Simulation summary

Hf4MoPd (space group P4/mmm) was studied in DFT (PBEsol), where its bulk modulus equals 144 GPa.
Pb4CdSTe4 (space group R-3m) was studied in CAM-B3LYP, where its volume equals 32.4 Å³ per atom.
AlBN2 (space group R3m) (+0.75% strain applied along the [0001] axis) was studied in DFT (PBEsol), where its energy relative to the unstrained cell equals 0.908 meV/atom and its uniaxial stress, positive in tension equals 4.855 GPa.
ZrTaMo2 (space group Fm-3m) was studied in DFT (r2SCAN), where its formation energy equals -0.03 eV per atom.
Co4Pd5 (space group I4/mmm) was studied in DFT (PBEsol), where its elastic constant C13 equals 186.4 GPa, its elastic constant C33 equals 275.1 GPa, its elastic constant C44 equals 134.0 GPa, its largest spin moment on one atom equals 1.952 μB, its Poisson's ratio (Hill average) equals 0.315 and its longitudinal speed of sound in a polycrystal equals 5.412 km/s.
Within PET-OMAD-S (machine-learned potential), titanium(II) selenide (space group P-6m2) (remark: without LO-TO splitting) is found to have a highest zone-center phonon frequency of 297 cm⁻¹.
Within SevenNet-0+D3(BJ) (machine-learned potential), YSc3In2N6 (space group P2/m) (remark: without LO-TO splitting) is found to have a highest zone-center phonon frequency of 589 cm⁻¹.
Within r²SCAN0, In3Al2AsSb4 (space group R3m) is found to have a calculated band gap of 1.18 eV.
Within DFT (r2SCAN), Zr2MgIn (space group I4/mmm) is found to have a formation energy of -0.24 eV per atom.
TaGa2Al (space group I-4m2) was studied in PBEsol+SOC, where its calculated band gap equals 0.00 eV.
NaBaHgSb (space group F-43m) (keeping the NaCaHgSb lattice) was studied in HSEsol, where its calculated smallest direct gap equals 1.076 eV.
Within MS-PBEl, ordered CaS0.5Se0.5 (space group R-3m) (+1.5% strain applied along the [0001] axis) is found to have an energy relative to the unstrained cell of 1.412 meV/atom and a uniaxial stress, positive in tension of 1.184 GPa.
r-BN (space group R3m) was studied in rev-vdW-DF2, where its volume equals 8.8 Å³ per atom. Measurements on BN (F-43m) find a volume of 5.91 Å³/atom (diffraction).
wurtzite boron monophosphide ((0001) plane strained biaxially by -3%) was studied in DFT (PBEsol), where its energy relative to the unstrained cell equals 32.80 meV/atom and its mean in-plane stress, positive in tension equals -16.00 GPa.
Ba2Lu2O5 (space group P4/mmm) was studied in vdW-DF-cx, where its volume equals 17.0 Å³ per atom.
Ta5Mo (space group P-3m1) was studied in DFT (PBEsol), where its resistivity times mean free path, ρλ (in the basal plane) equals 6.216 10⁻¹⁶ Ω m², its resistivity times mean free path, ρλ (along c) equals 6.681 10⁻¹⁶ Ω m², its Poisson's ratio (Hill average) equals 0.354, its longitudinal speed of sound in a polycrystal equals 4.395 km/s, its transverse speed of sound in a polycrystal equals 2.090 km/s and its elastic Debye temperature equals 271.1 K.
BaPd2Ag4 (space group I4/mmm) was studied in DFT (PBEsol), where its lowest optical phonon at the zone centre (negative if imaginary) equals 65.82 cm⁻¹, its resistivity from phonons at 300 K (in the basal plane) equals 14.62 μΩ cm, its resistivity from phonons at 300 K (along c) equals 25.48 μΩ cm, its electron-phonon coupling constant λ equals 0.199 and its electrons' mean free path at 300 K equals 16.11 nm.
Within DFT-LDA, scandium orthovanadate (space group Cmcm) is found to have a calculated band gap of 2.94 eV. When ScVO4 (I41/amd) is measured, the optical gap is 3.49 eV (77 K, lowest band of the luminescence excitation spectrum).
33R-carborundum (space group R3m) ((0001) plane strained biaxially by +3%, remaining dimensions unchanged) was studied in DFT (r2SCAN), where its mean distance to the nearest neighbour equals 1.901 Å, its shortest distance from C to its first shell of neighbours equals 1.898 Å and its longest distance from C to its first shell of neighbours equals 1.933 Å.
Within DFT (r2SCAN), Li2GaScO4 (space group P2/m) is found to have a mean electron effective mass of 0.54 electron masses.
ZnCd2Al3Bi3Te3 (space group Cm) was studied in rev-vdW-DF2 (remark: doubtful: it includes the strain energy of another functional's geometry), where its energy of mixing from CdAlBiTe and ZnAlBiTe in the R3m structure equals -1.122 meV/atom.
Within DFT-LDA, VPd2Au (space group P4/mmm) (remark: doubtful: it includes the strain energy of another functional's geometry) is found to have a formation energy of -0.21 eV per atom.
Within hybrid DFT (HSE06), NaAgZnS2 (space group P3m1) is found to have a mean electron effective mass of 0.19 electron masses.
V2Pt3 (space group I4/mmm) was studied in DFT (PBEsol), where its density of states within about 0.2 eV of the Fermi level equals 0.692 states/eV per atom, its shear modulus (Hill average) equals 135.3 GPa, its Young's modulus (Hill average) equals 347.4 GPa, its elastic constant C11 equals 545.0 GPa, its elastic constant C12 equals 97.92 GPa and its elastic constant C13 equals 171.7 GPa.